Calculated properties

EuRu2BP (Cmcm) / PBE+U / unit-cell parameter a 4.048 Å / b 10.98 Å / cell parameter along the c axis 7.148 Å
ordered W0.5Mo0.5Se2, 2D slab, strained +2% along both in-plane axes / GFN1-xTB (tight binding) (remark: doubtful) / hole effective mass mh* harmonically averaged over directions 0.937 mₑ
CdS (P3m1) / DFT (PBEsol) / V/N 24.4 Å3/atom [experimental value: CdS (F-43m): volume 24.81 Å³/atom (diffraction)]
ruthenium cobalt nickel silicide (RuCo2NiSi8) (C2/m), P = 3 GPa / SevenNet-0 (machine-learned potential) / V/N 13.3 Å3/atom
Mn-Pt-Al compound MnPt2Al (Fm-3m) / DFT (PBEsol) / enthalpy of formation -0.61 eV per atom
cubic K2SiF6 (Fm-3m) / DFT (PBEsol) / V/N 14.7 Å3/atom [experimental value: volume 14.47 Å³/atom (diffraction)]
Si (C2/m) / spline MEAM (force field) / GH 31.43 GPa / VRH Young's modulus 85.20 GPa / VRH Poisson's ratio 0.355 / empirical Vickers hardness estimate 4.746 GPa / polycrystalline longitudinal sound velocity 7.816 km s⁻¹ / shear sound speed (polycrystalline) 3.703 km s⁻¹ [experimental value: Si (Fd-3m): shear modulus 66.2 GPa, Young's modulus 163 GPa, Poisson's ratio 0.223 (isotropic aggregate from single-crystal data), Vickers hardness 11.7 GPa (175 g load), longitudinal speed of sound 8.929 km/s (298 K, quasi-isotropic), transverse speed of sound 5.35 km/s (298 K, isotropic average from elastic moduli)]
Na2InCl3 (P-3m1) / DFT (PBEsol) / me* 0.79 mₑ
Pt2GeSi (Pmc21), +1% biaxial strain in the (001) plane / DFT (PBE) / unit-cell parameter a 3.733 Å / b 6.151 Å / cell parameter along the c axis 5.686 Å / volumetric mass density 12.49 g/cm^3 / mean nearest-neighbor separation 2.458 Å / shortest center-to-vertex distance in the Pt coordination polyhedron 2.410 Å
ordered AlAs0.2Sb0.8 (R3m), +2% (0001) biaxial strain, out-of-plane dimension fixed / DFT (PBEsol) / mean nearest-neighbor separation 2.639 Å / shortest center-to-vertex distance in the Al coordination polyhedron 2.485 Å / maximum distance from Al to its first-shell neighbors 2.689 Å
TaAsCl, 2D slab, εxx = +3.2%, other strain components zero, x ∥ shortest lattice vector / DFT (PBEsol) (remark: without LO-TO splitting) / top zone-centre optical mode 306 1/cm
ordered CrSe0.5Te0.5 (Amm2) / DFT (PBEsol) / enthalpy of formation -0.06 eV per atom
tantalum oxide (Ta2O5) (Pmmn) / optB88-vdW / V/N 14.1 Å3/atom [experimental value: Ta2O5 (Pmmm): volume 12.73 Å³/atom (diffraction)]
Si8Ge7C (F-43m), +2% biaxial strain in the (001) plane, other dimensions held / DFT-LDA / computed E_gap 0.00 eV
NaSn2AsBr2 (P-6m2) / DFT (PBEsol) / density of states within about 0.2 eV of the Fermi energy 0.130 states/eV per atom / GH 13.58 GPa / VRH Young's modulus 35.81 GPa / stiffness matrix element C11 43.68 GPa / stiffness matrix element C12 21.30 GPa / stiffness matrix element C13 25.41 GPa
Ta3VC2N2 (P3m1) / DFT (PBEsol) / density of states within about 0.2 eV of the Fermi energy 0.578 states/eV per atom